Calculated properties

According to r²SCAN, NiWF6 (space group R-3) has a bulk modulus of 37 GPa.
At the GGA-PBEsol level, ordered Hf0.25Zr0.75O2 (space group I-42m) shows a transverse speed of sound in a polycrystal of 3.226 km/s and an elastic Debye temperature of 483.8 K.
According to r²SCAN, Sr2HfS4 (space group I4/mmm) has a volume of 25.8 Å³ per atom.
At the HSE level, MgIn2GeO6 (space group R3) shows a calculated smallest direct gap of 3.804 eV.
According to GGA-PBEsol, BSi2As (space group I-42d) (+1% biaxial strain parallel to (100)) has a volume of 16.3 Å³ per atom.
According to rVV10, 4Ha-tantalum diselenide (-3% biaxial strain parallel to (0001)) has a density of states within about 0.4 eV of the Fermi level of 0.666 states/eV per atom, an energy relative to the unstrained cell of 25.95 meV/atom and a mean in-plane stress, positive in tension of -6.226 GPa.
According to HSE, SrTiPt2In (space group I-4m2) (on the lattice of SrTiPt2Al) has a calculated band gap of 0.00 eV.
At the PET-OMat-S (machine-learned potential) level, ScZn2 (space group P6/mmm) ((0001)-plane biaxial strain: -3%, cell clamped out of plane) (remark: without LO-TO splitting) shows a highest zone-center phonon of 247 cm⁻¹.
At the HISS level, AgCuF6 (space group R-3) ((11-20)-plane biaxial strain: +2.4%, cell clamped out of plane) (remark: without LO-TO splitting) shows a highest zone-center phonon of 603 cm⁻¹.
In the lab, ZnTe (P63mc) shows a band gap of 2.3 eV (nanostructure, micro-photoluminescence of single nanowires at room temperature). According to TASK, wurtzite ZnTe (space group P63mc) (-1.5% uniaxial strain along [11-20]) has a calculated band gap of 2.60 eV.
At the GGA-PBEsol level, ZrCuSn (space group P-6m2) (remark: doubtful) shows a resistivity from phonons at 300 K (in the basal plane) of 123.3 μΩ cm, a resistivity from phonons at 300 K (along c) of 80.40 μΩ cm, an electron-phonon coupling constant λ of 0.388 and an electrons' mean free path at 300 K of 5.974 nm.
At the LDA level, K6O2Se (space group P-31m) shows a volume of 29.4 Å³ per atom.